crystal; symmetry; experiment; method; site magnetic moment (max.) [Bohr magnetons]; magnetization [T]; unsigned degree of spin polarisation at EF [%]; magnetic energy difference ΔE = E_other − EFM (lowest-energy other order) [meV per magnetic atom]
calcium ferrate(IV) (CaFeO₃); R3̄c, no. 167; CaFeO3 (Pnma): ordered moment 3.5 μB (for Fe, the larger of two Fe moments, in a spiral model, at 15 K, by neutron diffraction, on a powder); r²SCAN; 3.12; 0.85; 5; 8